DFT results

We ran SevenNet-0 (machine-learned potential) on CdO in Fm-3m (-0.75% biaxial strain in the (111) plane) and found that its average volume per atom is 14 Å³ per atom. As measured, unstrained CdO (Fm-3m) has a volume of 12.95 Å³/atom (diffraction). When Bi<sub>2</sub>O<sub>2</sub>Se in I4/mmm (+2.25% biaxial strain in the (001) plane) is calculated with PBE+D4, the average volume per atom is 19 Å³ per atom. When unstrained Bi2O2Se (I4/mmm) is measured, the volume is 18.49 Å³/atom (diffraction).